At the rev-vdW-DF2 level, WPd (P4/nmm) shows an atomic volume of 15.4 Å³ per atom.
According to PET-OMat-S (machine-learned potential), NiGeO3 (R32) (R32 order with 75% unlike pairs) has an atomic volume of 9.9 Å³ per atom.
According to TPSS, Be4CdSSe4 (R3m) has an atomic volume of 18.9 Å³ per atom.
At the hybrid DFT (HSE06) level, CdZn2Hg3S3Se3 (Cm) shows an atomic volume of 25.5 Å³ per atom.
At the DFT (r2SCAN) level, In3Ga3P2Sb3As (P1) shows an atomic volume of 27.6 Å³ per atom.
At the mBEEF level, Al2In2PAs3 (Cmmm) (at 8 GPa) shows an atomic volume of 18.4 Å³ per atom.
At the PET-MAD-S 1.6 (machine-learned potential) level, SnZn2GeN4 (Pmn21) (+1.5% biaxial strain parallel to (010)) shows an atomic volume of 12.6 Å³ per atom.
At the PET-OMAD-S (machine-learned potential) level, Ga2In3As2Sb3 (Cm) shows an atomic volume of 29.5 Å³ per atom.
At the SCAN level, niobium metal (Nb) shows an atomic volume of 17.8 Å³ per atom. Measurements on it find a volume of 17.98 Å³/atom (diffraction).
According to DFT (r2SCAN), M'-lutetium orthotantalate (P2/c) has an atomic volume of 12.0 Å³ per atom. When it is measured, the volume is 11.92 Å³/atom (diffraction).
According to DFT-PBEsol, CrPt4NiP (P4/mmm) has an atomic volume of 14.1 Å³ per atom.
At the hybrid DFT (HSE06) level, AlGa2SbSe3 (Cm) shows an atomic volume of 27.3 Å³ per atom.
At the DFT-PBEsol level, PtFe8Pd (Cmmm) shows an atomic volume of 12.1 Å³ per atom.
According to DFT-PBEsol, Ba2LaTaO6 (R-3) (+1.5% uniaxial strain along [1-100]) has an atomic volume of 15.9 Å³ per atom.
According to DFT-PBEsol, V2ErRb3O8 (P-3m1) (remark: not the ground state) has an atomic volume of 17.1 Å³ per atom.
According to MACE-MPA-0 (machine-learned potential), Ga3InAs3P (R3m) has an atomic volume of 24.4 Å³ per atom.
According to SevenNet-l3i5 (machine-learned potential), Co3Pt8 (C2/m) has an atomic volume of 14.6 Å³ per atom.
At the rVV10 level, tantalum(IV) oxide (TaO2) (R-3m) shows an atomic volume of 12.7 Å³ per atom. Measurements on TaO2 (I41/a) find a volume of 11.31 Å³/atom (diffraction).
According to DFT (r2SCAN), tin(IV) sulfide (SnS2) (Fd-3m) has an atomic volume of 23.6 Å³ per atom.
At the r²SCAN+rVV10 level, Ge3Sn2S3Se7 (P3m1) shows an atomic volume of 23.3 Å³ per atom.
According to MACE-MPA-0 (machine-learned potential), CrW4TaN6 (P-6m2) has an atomic volume of 9.9 Å³ per atom.
At the r²SCAN+rVV10 level, PtSrGe2 (R-3m) shows an atomic volume of 21.6 Å³ per atom.
At the DFT-PBEsol level, Pb5S2SeTe2 (I4mm) shows an atomic volume of 29.8 Å³ per atom.
At the DFT-PBEsol level, Pt2Si3 (P63/mmc) (at 8 GPa) shows an atomic volume of 15.2 Å³ per atom.